Simulation summary

With DFT (r2SCAN), we obtain for CaZn2Al (space group R-3m, rhombohedral) a phonon-limited in-plane resistivity ρab at room temperature of 16.23 uOhm cm, a c-axis electron-phonon resistivity at room temperature of 41.99 uOhm cm, an electron-phonon coupling constant λ of 0.646 and a 300 K electron mean free path of 6.192 nm.
With DFT (r2SCAN), we obtain for W4V2CN5 (space group P3m1, trigonal) a phonon-limited in-plane resistivity ρab at room temperature of 26.44 uOhm cm, a c-axis electron-phonon resistivity at room temperature of 247.7 uOhm cm, an electron-phonon coupling constant λ of 0.775 and a 300 K electron mean free path of 3.659 nm.
With DFT (r2SCAN), we obtain for CuZnAl4 (space group I41/amd, tetragonal) a phonon-limited in-plane resistivity ρab at room temperature of 7.213 uOhm cm, a c-axis electron-phonon resistivity at room temperature of 6.776 uOhm cm, an electron-phonon coupling constant λ of 0.301 and a 300 K electron mean free path of 20.15 nm.
With DFT (r2SCAN), we obtain for Hf2LiIn (space group P4/mmm, tetragonal) a phonon-limited in-plane resistivity ρab at room temperature of 31.97 uOhm cm, a c-axis electron-phonon resistivity at room temperature of 30.39 uOhm cm, an electron-phonon coupling constant λ of 0.214 and a 300 K electron mean free path of 8.104 nm.
Calculations on LaNiAl3 (space group I4mm, tetragonal) with DFT (r2SCAN) yield a phonon-limited in-plane resistivity ρab at room temperature of 21.37 uOhm cm, a c-axis electron-phonon resistivity at room temperature of 27.75 uOhm cm, an electron-phonon coupling constant λ of 0.418 and a 300 K electron mean free path of 6.544 nm.
With DFT (r2SCAN), we obtain for TaW4Mo (space group P-3m1, trigonal) a phonon-limited in-plane resistivity ρab at room temperature of 4.270 uOhm cm, a c-axis electron-phonon resistivity at room temperature of 4.840 uOhm cm, an electron-phonon coupling constant λ of 0.198 and a 300 K electron mean free path of 23.79 nm.
With DFT (PBEsol), we obtain for Lu2SbTe (space group R3m, rhombohedral) (on the lattice of Y2SbTe) a phonon-limited in-plane resistivity ρab at room temperature of 48.42 uOhm cm, a c-axis electron-phonon resistivity at room temperature of 172.6 uOhm cm, an electron-phonon coupling constant λ of 0.432 and a 300 K electron mean free path of 3.873 nm.
With DFT (r2SCAN), we obtain for cubic ZrN (+3% uniaxial strain along [111]) a phonon-limited in-plane resistivity ρab at room temperature of 15.93 uOhm cm, a c-axis electron-phonon resistivity at room temperature of 16.39 uOhm cm, an electron-phonon coupling constant λ of 0.868 and a 300 K electron mean free path of 4.548 nm. In the lab, unstrained ZrN (Fm-3m) shows an electron–phonon coupling constant of 0.6266 (by McMillan's formula). In the lab, unstrained ZrN (fcc, Fm-3m) shows a resistivity of 21 μΩ cm. In the lab, unstrained ZrN (rock-salt, Fm-3m) shows a resistivity of 13.6 μΩ cm (bulk, approximate).